DFT results

BaPd2S4 in P21/m by HSE06 hybrid DFT => calculated minimum direct band gap 1.17 eV, calculated band gap including spin-orbit coupling 1.07 eV
Pb₃SrS₄ in Cmmm, no. 65 by r2SCAN+rVV10 => volume per atom 26.5 Å3/atom
SnZnRb₂Te₄ in I-42m, no. 121 by DD-RSH-CAM with spin-orbit coupling => calculated DD-RSH-CAM direct–fundamental gap difference E_g,dir − E_g 0.55 eV
SnPu₂ in P6₃/mmc, no. 194, (10-12) face by r2SCAN meta-GGA => γ_surf 1.02 J/m²
ScAgSr₂O₄ in P2₁/c, no. 14 by r2SCAN meta-GGA => volume per atom 16.7 Å3/atom
L21 FeCo₂Ge, (110) face by RPBE => H adsorption energy (RPBE) -0.56 eV, adsorption energy of CH₃ calculated with the RPBE functional 0.73 eV, E_ads(H) − E_ads(CH₃) (RPBE) -1.29 eV
AlNiTb in P-62m, no. 189, (10-10) face, nonmagnetic calculation by r2SCAN meta-GGA => γ_surf 1.54 J/m²
Al₄YCa in F-43m, no. 216 by r2SCAN meta-GGA => shear modulus G 55 GPa, tensile modulus 132 GPa
AlMg₁₁Ca in C2/m, no. 12 by revTPSS => volume per atom 23.5 Å3/atom
InZn₅La₂ in Amm2, no. 38 by r2SCAN meta-GGA => weighted surface energy γ̄ (Wulff shape) 1.056 J/m², surface area fraction of the dominant form on the equilibrium crystal shape 27 %, flatness of the Wulff construction 1.03, elongation of the crystal's equilibrium form 1.03, degree of sphericity of the equilibrium crystal habit 0.96, formation energy ΔE_f for a 5 nm crystallite -0.246 eV per atom
C36 Ni₂Mg in P6₃/mmc, no. 194, (10-10) face by r2SCAN meta-GGA (remark: on (10−10), C next to Ni, O to Mg and Ni) => CO₂ dissociated-state energy with the fragments next to each other (r2SCAN meta-GGA) -1.84 eV
In₂CuPSe₂ in I-4m2, no. 119 by HSE06 hybrid DFT => volume per atom 25.2 Å3/atom
Y5Si2B8 in P4/mbm by r2SCAN meta-GGA => calculated VBM–CBM gap 0.00 eV
barium bismuth tantalate in I4/mmm, no. 139 by r2SCAN meta-GGA => volume per atom 13.7 Å3/atom [experiment: volume 14.09 Å³/atom (diffraction)]
Sn₁₆SbB₇F₅₆ in Cm, no. 8 by r2SCAN+rVV10 => net spin moment 0.00 μB per atom
CoLaSb₂ in P4/nmm, no. 129, (101) face by r2SCAN meta-GGA => DFT-r2SCAN adsorption energy of atomic oxygen -1.97 eV, DFT-r2SCAN adsorption energy of atomic carbon 2.96 eV, r2SCAN-calculated ΔΔE_ads(C − O) 4.928 eV
B20 cobalt monosilicide, isolated Sb solute atom by r2SCAN meta-GGA => dissolution energy of antimony 2.02 eV, dissolution energy of antimony at saturation 2.21 eV, volume change per Sb solute atom 9.7 Å^3
HfNb3C4 in R-3m by r2SCAN meta-GGA => calculated VBM–CBM gap 0.00 eV
InSbTe₃ in R3m, no. 160 by HSE06 hybrid DFT => calculated VBM–CBM gap 0.30 eV
BST50 in P4/mmm, no. 123 by r2SCANh => volume per atom 12.2 Å3/atom
Ti₃HfO₈ in P2/c, no. 13, Au_Ti center by r2SCAN, against HSE06's band edges => donor level below the CBM 2.55 eV, acceptor level above the VBM 1.92 eV, min(E_T − E_V, E_C − E_T) for the deepest defect level 1.92 eV
ZrLaTlO₄ in P4/nmm, no. 129 by HSE06 hybrid DFT => calculated minimum direct band gap 3.04 eV
ZrCu2P2 in P-3m1, (10-11) surface by RPBE => adsorption energy of OH calculated with the RPBE functional -0.46 eV, Cl adsorption energy (RPBE) -0.91 eV, E_ads(Cl) − E_ads(OH) (RPBE) -0.446 eV
lanthanum metaborate in C2/c, no. 15 by r2SCAN meta-GGA => net spin moment 0.00 μB per atom
CuKO in I4/mmm, no. 139 by r2SCAN+U => compression modulus 36 GPa
Zn₂BaO₃ in Cmc2₁, no. 36 by HSE06 hybrid DFT => calculated VBM–CBM gap 3.59 eV
Hf₂C in P-3m1, no. 164, Heᵢ center by r2SCAN meta-GGA => E_bind (single He interstitial) -2.09 eV, ΔV_rel(He_i) 3.9 Å^3, net cell magnetic moment change ΔM for one added He atom 1.73 μB
Lu8Y7SbO24 in P-3m1 by r2SCAN0 => net spin moment 0.00 μB per atom
W₇FeY₁₆O₄₈ in P1, no. 1 by r2SCAN meta-GGA (remark: the magnetic order is undecided) => maximum on-site magnetic moment 2.25 μB, net magnetization 0.05 T, energy gain of the FM state over the most stable alternative spin configuration 0.0 meV per magnetic atom
Ca2Pd4Ga3 in Cmce by r2SCAN meta-GGA => ΔE_f -0.80 eV per atom
AsSe2 in C2 by an optimally tuned hybrid with spin-orbit coupling => calculated VBM–CBM gap 1.92 eV
Ni₃Th₃Sb₄ in I-43d, no. 220, (110) face, nonmagnetic calculation by r2SCAN+rVV10 => vacuum work function 4.23 eV